Computed values

Formula  Symmetry  System  measured  Theory  Remark  Result
Li₄Fe₄As₃Bi  No. 99  -  -  MACE-MPA-0 (machine-learned potential)  -  Voigt–Reuss–Hill shear modulus 25.35 GPa; E_VRH 65.11 GPa; elastic stiffness constant C11 92.34 GPa; elastic stiffness constant C12 22.11 GPa; elastic stiffness constant C13 32.32 GPa; elastic stiffness constant C33 96.14 GPa
MoReS₄  No. 187  -  -  DFT-PBE  -  density of states within about 0.2 eV of the Fermi energy 0.573 states/eV per atom
HfSn₃O₈  No. 47  -  -  SevenNet-l3i5 (machine-learned potential)  -  E_form -1.9 eV/atom
LaLi₂InO₄  No. 12  pressure: 10 GPa  -  DFT-PBE  -  orientationally averaged effective hole mass (harmonic average) 0.956 m_e
Cs₂Pb₂Br₃I₃  No. 47  pressure: 0.5 GPa  Cs2Pb2Br3I3 (alloy, Pnma): band gap 2.17 eV (film, 295 K, optical absorption)  DFT (r2SCAN)  -  calculated band gap 1.5 eV
Ba₂CuB₆O₁₂  No. 148  -  -  PET-OMat-S (machine-learned potential)  without LO-TO splitting  ω_max(Γ) 1478 cm^-1
TiMoS₂Se₂  No. 187  -  -  GFN1-xTB (tight binding)  -  density of states within about 0.2 eV of the Fermi energy 0.529 states/eV per atom
L10 NiFe  -  -  -  DFT-PBEsol  doubtful: it includes the strain energy of another functional's geometry  energy difference ΔE with respect to the P4mm phase -33.27 meV atom⁻¹
Ge₃Si  No. 187  +1% axial strain in the [0001] direction  -  DFT (r2SCAN)  -  average volume per atom 22 A^3/atom
Mg₇ZnSe₆Te₂  No. 38  -  -  DFT (LDA)  -  average volume per atom 27 A^3/atom
PdPt5  P-6m2  -  -  DFT-PBE  -  density of states within about 0.2 eV of the Fermi energy 1.926 states/eV per atom
TaNbC₂  No. 25  -  -  DFT-PBEsol  -  volumetric mass density 10.92 g/cc; mean nearest-neighbour (NN) spacing 2.251 Å
ScInGa₂O₆  No. 164  -  -  DFT-PBE  doubtful: it includes the strain energy of another functional's geometry  E_form -2.2 eV/atom
In6WO12  R-3  -0.5% uniaxial strain along [1-100]  -  DFT-PBEsol  -  E(ε) − E(0) 0.166 meV atom⁻¹; axial stress under uniaxial loading (tensile positive) -0.746 GPa
Ca2PH  P-6m2  at 6 GPa  -  DFT (LDA)  -  calculated minimum direct band gap 1.676 eV
MgHf₂O₅  No. 63  [010] axis strained by -2.4%, remaining dimensions unchanged  -  LAK  -  calculated minimum direct band gap 5.713 eV
ZnGeO2  Cmc21  -  -  TASK  -  orientationally averaged effective hole mass (harmonic average) 0.750 m_e
IrCoSi₂  No. 4  -  -  DFT-PBE  -  E_form -0.6 eV/atom
CaPb₂AsBi  No. 156  -  -  PW91  -  density of states within about 0.2 eV of the Fermi energy 0.338 states/eV per atom
In₆NP₃Sb₂  No. 156  [11̄00] axis strained by -2.4%, remaining dimensions unchanged  -  rSCAN  doubtful: the k-mesh, or the interpolation on it, may be too coarse  density of states within about 0.4 eV of the Fermi energy 0.073 states/eV per atom
Fe₂PtNi  No. 25  under biaxial strain of -0.5% in the (010) plane  -  DFT (LDA)  -  density of states within about 0.2 eV of the Fermi energy 0.900 states/eV per atom; ⟨vF⟩ 2.890 10⁵ m/s; spin polarisation near the Fermi level -29.23 %; largest on-site spin moment 2.579 Bohr magnetons; E(ε) − E(0) 0.890 meV atom⁻¹; avg. in-plane stress (+ = tension) -2.430 GPa
CaPbSn2O6  Amm2  -  -  DFT-PBE  -  electron band mass 0.53 m_e
Pd₃PtGe₂Si₂  No. 6  -  -  DFT-PBE  -  density of states within about 0.2 eV of the Fermi energy 0.301 states/eV per atom
InLiO  No. 123  under biaxial strain of +0.8% in the (110) plane  -  DFT (LDA)  -  average volume per atom 13 A^3/atom